double perovskite Ba2ScTaO6 (Fm-3m): calculated and measured properties

Band gap. Calculations give 5.45 eV with PBE0, 5.15 eV with an optimally tuned hybrid with spin-orbit coupling, 3.61 eV with SCAN+rVV10, 3.07 eV with DFT (LDA), 5.21 eV with GW (G₀W₀@r²SCAN), 4.30 eV with mBJ, 4.68 eV with hybrid DFT (HSE06), 5.26 eV with GW (G₀W₀@HSE06), 3.02 eV with DFT-PBE, 3.63 eV with DFT (r2SCAN), 4.77 eV with GW (G₀W₀@PBE), 4.22 eV with TASK, 3.58 eV with rSCAN and 3.11 eV with BLYP. In the lab it is 4.66 eV (powder, diffuse reflectance).

Lattice constant a. Calculations give 8.199 Å with DFT-PBEsol, 8.221 Å with hybrid DFT (HSE06) and 8.237 Å with DFT (r2SCAN). Experiment gives 8.226 Å (powder, synchrotron X-ray diffraction) and 8.231 Å (X-ray powder diffraction).